Computed values

VSeS in P3m1, no. 156, 3 + 3 superlattice
functional: rev-vdW-DF2
net magnetization: 0.17 μB per atom

Ag₂AlFeCl₆I₂ in P1, no. 1, 1 + 1 superlattice
functional: HSE06
remark: doubtful: it relaxed to a cell whose proportions differ from the given one's by over 8%
average volume per atom: 35.5 Å^3/atom

YCo₂Si in Cmcm, no. 63
functional: HSE12s
calculated band gap: 0.00 eV

AuAlZn in P4/nmm, 1 + 1 superlattice
functional: HSE06
mean density of states in a window of roughly ±0.4 eV centred on EF: 0.294 states/eV per atom

Sc₂Se₃ (scandium sesquiselenide), freestanding sheet, two layers, parallel, Se over Se
functional: WC
VBM depth below vacuum: 6.31 eV

Sc₂IrCo in Fm-3m, no. 225
functional: PBEsol
a: 6.283 Å
volumetric mass density: 9.135 g/cm³
mean distance to the closest neighbouring atom: 2.720 Å
average distance between Co and its 8 nearest neighbours: 2.720 Å

CaCo2Ga2 in Fddd
functional: r2SCAN
mean density of states in a window of roughly ±0.4 eV centred on EF: 0.618 states/eV per atom

Pb2Bi2S5, sheet, two layers, parallel, S over a deeper S
functional: LDA
electron affinity χ: 5.47 eV

Pt2Al in I4/mmm
functional: r2SCAN
second-order elastic constant C33: 268.4 GPa
second-order elastic constant C44: 66.59 GPa
Poisson's ratio νH in the Hill approximation: 0.364
speed of sound (longitudinal, polycrystalline): 4.398 km s⁻¹
vt (polycrystal): 2.034 km s⁻¹
θD from the mean sound velocity: 279.3 K

Ag₂CuNiIn₄ in P-6m2, no. 187, 1 + 1 superlattice
functional: MACE-MPA-0 (machine-learned potential)
ΔHf: 0.07 eV per atom

epsilon-Ag₃Sn
functional: PET-OMat-S (machine-learned potential)
average volume per atom: 19.5 Å^3/atom
experimental value: volume 18.49 Å³/atom (diffraction)

Mg₂Y₃Al in P-3m1, no. 164
functional: PBEsol
average volume per atom: 25.0 Å^3/atom

AlB2-type chromium diboride
functional: HSE06
calculated band gap: 0.00 eV
experimental value: band gap 0 eV (a metal, no gap)

La2Y2Mg2AlGa in Pma2, 2 + 2 superlattice
functional: WC
mean density of states in a window of roughly ±0.4 eV centred on EF: 0.822 states/eV per atom

NaBC in P6₃/mmc, no. 194
functional: WC
calculated band gap: 0.82 eV

Ca2SiGeO6 in Fm-3m, 1 + 1 superlattice
functional: r2SCAN
average electron effective mass: 0.32 m₀

Eu₂Li₂Te₂HF in P-4m2, no. 115, 1 + 1 superlattice
functional: r2SCAN
ΔHf: -1.86 eV per atom

TaTiSi₄ in F222, no. 22, 1 + 1 superlattice
functional: PET-OMat-S (machine-learned potential)
average volume per atom: 14.5 Å^3/atom

Cu₂Ni₂InSb in Imm2, no. 44, 1 + 1 superlattice
functional: LAK
mean density of states in a window of roughly ±0.4 eV centred on EF: 0.549 states/eV per atom

YPtSiGe in Amm2, no. 38, 1 + 1 superlattice
functional: r2SCAN+rVV10
mean density of states in a window of roughly ±0.4 eV centred on EF: 0.295 states/eV per atom

AlVO4 in Fd-3m
functional: LDA
average electron effective mass: 2.68 m₀

TaTiW₂ in Pmmm, no. 47, 3 + 3 superlattice
functional: PET-MAD-S 1.6 (machine-learned potential)
bulk elastic modulus: 193 GPa

Mn₂Rh₂Co₂AlGa in P-4m2, no. 115, 1 + 1 superlattice
functional: LDA
mean density of states in a window of roughly ±0.4 eV centred on EF: 0.597 states/eV per atom
near-EF spin polarization: 74.44 %
Voigt–Reuss–Hill shear modulus: 100.5 GPa
Young's modulus (Voigt–Reuss–Hill average): 263.6 GPa
maximum site-projected spin moment: 2.973 μB
MCA energy (positive for easy-axis anisotropy): 0.001 meV atom⁻¹

Sc₄ZrTiO₂ in P-6m2, no. 187, 1 + 1 superlattice
functional: TM
mean density of states in a window of roughly ±0.4 eV centred on EF: 0.910 states/eV per atom

CoNiCuAl3 in Pmmm, 1 + 1 superlattice
functional: PBEsol
average distance between Co and its 8 nearest neighbours: 2.478 Å

Zr₄Co₄NiPd in Pmmn, no. 59, 2 + 2 superlattice
functional: r2SCAN
volumetric mass density: 8.248 g/cm³
mean distance to the closest neighbouring atom: 2.412 Å
a: 4.070 Å
lattice parameter b: 5.137 Å
c: 14.75 Å
average distance between Ni and its 4 nearest neighbours: 2.493 Å

TaCo₄Cu in F-43m, no. 216
functional: MACE-MPA-0 (machine-learned potential)
Poisson's ratio νH in the Hill approximation: 0.328
speed of sound (longitudinal, polycrystalline): 5.554 km s⁻¹
vt (polycrystal): 2.811 km s⁻¹
θD from the mean sound velocity: 408.8 K

Mo₂IrPt₅ in Amm2, no. 38
functional: PET-OMat-S (machine-learned potential)
ΔHf: -0.23 eV per atom

Pb₂Sb₂O₄ICl in Amm2, no. 38
functional: PBEsol
average volume per atom: 20.1 Å^3/atom

ordered Ta₀.₂₅Nb₀.₇₅Ni in I4mm, no. 107
functional: r2SCAN+rVV10
ΔHf: -0.16 eV per atom

MoAs2 in C2/m
functional: r2SCAN
average volume per atom: 17.0 Å^3/atom
experimental value: MoAs2 (C2): volume 16.77 Å³/atom (diffraction)

rock-salt lead(II) telluride
functional: PBEsol0
calculated band gap: 1.70 eV
experimental value: band gap 0.3 eV (approximate)